DFT results

Task: estimate the DFT (r2SCAN) result for MgTaAu2 [I4/mmm] (on the lattice of MgTaIr2).
Answer: density of electronic states g(E) within roughly 0.2 eV on either side of the Fermi level 0.479 states/eV per atom, mean Fermi speed 5.541 10⁵ m/s, direction-averaged ω_p 5.353 eV, ab-plane unscreened plasma frequency 5.670 eV, intraband plasma energy for polarisation parallel to the c axis 4.656 eV and mean ρ_0 × λ over crystal directions 10.70 10⁻¹⁶ Ω m²

Task: estimate the r2SCAN+SOC result for Sc2Rh3In2 [R-3m].
Answer: formation energy from the elements -0.83 eV/atom

Task: estimate the r2SCAN+SOC result for HgPb2SSe2 [Imm2] (remark: doubtful: it includes the strain energy of another functional's geometry).
Answer: formation energy from the elements -0.39 eV/atom

Task: estimate the DFT (r2SCAN) result for YRh2B2C [Fmmm].
Answer: theoretical band gap E_g 0.00 eV

Task: estimate the TPSS result for wolframite-type scandium tantalate [P2/c].
Answer: theoretical band gap E_g 4.27 eV

Task: estimate the TASK result for SrNa4P2 [R-3m].
Answer: conduction-band effective mass 0.26 m_e

Q: What does DFT (PBEsol) give for rocksalt-derived NbMg2N3 [C2/m] (remark: doubtful)?
A: The average electronic part of the relative permittivity is 9.493 and the zero-frequency electronic refractive index (directional average) is 3.081.

Task: estimate the r2SCAN+rVV10 result for Al2Ga2Ca2Se7S [Pm] (remark: doubtful).
Answer: m_h* (harmonic average over directions) 1.101 m_e

Q: What does DFT (r2SCAN) give for HgZn3Sr4As4 [P1]?
A: The lowest zone-center optical phonon frequency (negative if imaginary) is 40.75 cm⁻¹.

Q: What does hybrid DFT (HSE06) give for Ga2BP3 [Imm2]?
A: The conduction-band effective mass is 0.33 m_e.

Task: estimate the Hartree-Fock result for Ca2AgGaTe4 [I-42m].
Answer: theoretical band gap E_g 7.65 eV

Task: estimate the DFT (PBEsol) result for Ti2Bi [I4/mmm] (+2% biaxial strain in the (100) plane).
Answer: density of electronic states g(E) within roughly 0.2 eV on either side of the Fermi level 1.235 states/eV per atom, E_strain 4.516 meV/atom and average in-plane stress (σ_xx + σ_yy)/2 (tensile > 0) 1.707 GPa

Q: What does SCAN give for W4SiC2P [P-6m2]?
A: The density of electronic states g(E) within roughly 0.2 eV on either side of the Fermi level is 0.516 states/eV per atom.

Task: estimate the hybrid DFT (HSE06) result for Cd3In2GaP3Se3 [Cm].
Answer: lowest zone-center optical phonon frequency (negative if imaginary) 48.08 cm⁻¹

Q: What does hybrid DFT (HSE06) give for hcp titanium (-1.2% biaxial strain in the (10-10) plane)?
A: The theoretical band gap E_g is 0.00 eV.
In the lab, unstrained Ti (P63/mmc) shows a band gap of 0 eV (a metal, no gap).

Q: What does PET-OMAD-S (machine-learned potential) give for YCsSe2 [R-3m]?
A: The formation energy from the elements is -1.76 eV/atom.

Q: What does DFT (LDA) give for InAlO3 [P21/m] (remark: doubtful)?
A: The m_h* (harmonic average over directions) is 1.880 m_e.

Task: estimate the r2SCANh+SOC result for AlInBaTe4 [P4/nbm].
Answer: theoretical minimum direct band gap 1.694 eV

Q: What does DFT (PBEsol) give for Cu3AuAg [C2/c]?
A: The bulk modulus B_0 is 156 GPa.

Q: What does BEEF-vdW give for Sn4S5Te3 [P3m1] (remark: doubtful: it relaxed to a cell whose proportions differ from the given one's by over 8%)?
A: The density of electronic states g(E) within roughly 0.4 eV on either side of the Fermi level is 0.340 states/eV per atom.

Q: What does mBEEF give for GaAlIn2P3As [Cm]?
A: The cell volume per atom is 23.6 Å³/atom.

Task: estimate the DFT (LDA) result for CdTiMg2 [P4/mmm] (remark: not the ground state).
Answer: density of electronic states g(E) within roughly 0.2 eV on either side of the Fermi level 0.937 states/eV per atom, mean Fermi speed 3.046 10⁵ m/s and maximum local spin moment 0.000 μ_B

Task: estimate the DFT (LDA) result for Sn3Si5 [P-43m].
Answer: bulk modulus B_0 73 GPa

Task: estimate the DFT (LDA) result for Y2SeSTe [Imm2].
Answer: cell volume per atom 28.8 Å³/atom